Computed values

compound	symmetry	case	functional	remark	top zone-centre optical mode [cm^-1]	lab value
Cd₆S₂Se₃Te	P31m, No. 157	-	PBEsol	without LO-TO splitting	276	-
SnAl₂CdO₆	P6̄m2, No. 187	-	SevenNet-l3i5 (machine-learned potential)	without LO-TO splitting	710	-
rubidium cadmium fluoride	Pm3̄m, No. 221	-1.5% (110) biaxial strain	PBE	without LO-TO splitting	422	-
lithium aluminate	Cmmm, No. 65	-	SevenNet-l3i5 (machine-learned potential)	without LO-TO splitting	723	-
ordered Cs₀.₅Na₀.₅Cl	R3̄m, No. 166	-	PET-OMAD-S (machine-learned potential)	without LO-TO splitting	158	-
Pt2PdRuGe2Si2	Pm	-	MACE-MPA-0 (machine-learned potential)	without LO-TO splitting	349	-
hafnium tetrafluoride	P2/c, No. 13	-	rev-vdW-DF2	doubtful; without LO-TO splitting	583	-
ordered LiCl₀.₂₅I₀.₇₅	P3m1, No. 156	-	MACE-MPA-0+D3(BJ) (machine-learned potential)	without LO-TO splitting	411	-
In2PSb	P-4m2	+2.4% shear strain between [100] and [001]	PBEsol	without LO-TO splitting	277	-
ordered Ge₀.₁₂₅Si₀.₈₇₅	Pmm2, No. 25	under +1.5% shear between [100] and [010]	Tersoff (force field)	without LO-TO splitting	532	-
WNbCN	Pmm2, No. 25	-	r²SCAN	without LO-TO splitting	664	-
In2AsSb	P3m1	at 3 GPa	AM05	without LO-TO splitting	216	-
ordered Ga₀.₅Al₀.₅Sb	P4̄m2, No. 115	-	PBE	without LO-TO splitting	316	-
Zn2HfZrO6	P4/mmm	-	MACE-MPA-0 (machine-learned potential)	without LO-TO splitting	776	-
PdNa₂C₂	P3̄m1, No. 164	-	PBEsol	without LO-TO splitting	1845	highest zone-centre phonon 1862 cm⁻¹ (powder, Raman)
ordered Na₀.₅Li₀.₅CuSe	P4mm, No. 99	-3% uniaxial deformation along [001]	PBEsol	without LO-TO splitting	224	-